{"compound": "Ca₂Ti₂MnO₈", "space_group": "C2/m, #12", "method": "PBE+U", "net magnetic moment μ [μ_B/atom]": 0.23}
{"compound": "marcasite-type copper diselenide", "system": "S_Se, 6.25% S", "method": "GGA-PBEsol", "average DOS within approximately ±0.4 eV of the Fermi level [states/eV per atom]": 0.495}
{"compound": "AlGaB₄N₆", "space_group": "Pm, #6", "system": "Ge_B (site 1 of 4), 1 in 8", "method": "rSCAN", "total spin moment per cell [μB]": 0.996, "maximum local spin moment [μB]": 0.058}
{"compound": "CoIr₂ (0001) surface", "space_group": "P3̄m1, #164", "system": "6.4 Å film", "method": "WC", "remark": "doubtful: it includes the strain energy of another functional's geometry", "surface energy γ [J m-2]": 2.19}
{"compound": "Al3InP4", "space_group": "P-43m", "system": "neutral P interstitial, 32-atom cell, from the pure elements", "method": "PBE+D3(BJ)", "remark": "doubtful: it includes the strain energy of another functional's geometry", "defect formation enthalpy ΔHf [eV]": 3.36}
{"compound": "YRh2", "space_group": "Fd-3m", "system": "neutral Y vacancy, 24-atom cell", "method": "GGA-PBEsol", "average DOS within approximately ±0.4 eV of the Fermi level [states/eV per atom]": 0.776}
{"compound": "zirconium titanate (ZrTiO₄)", "space_group": "Pmn2₁, #31", "system": "(100) facet, 3.9 Å film", "method": "HSE", "theoretical E_gap [eV]": 5.94, "experimental value": "bulk ZrTiO4 (alloy, Pbcn): band gap 3.65 eV (diffuse reflectance at room temperature)"}
{"compound": "CdZnCl₂Br₂", "space_group": "Cm, #8", "system": "two-dimensional crystal, 1 layer", "method": "LDA", "hole conductivity effective mass (directional harmonic mean) [m_0]": 0.806}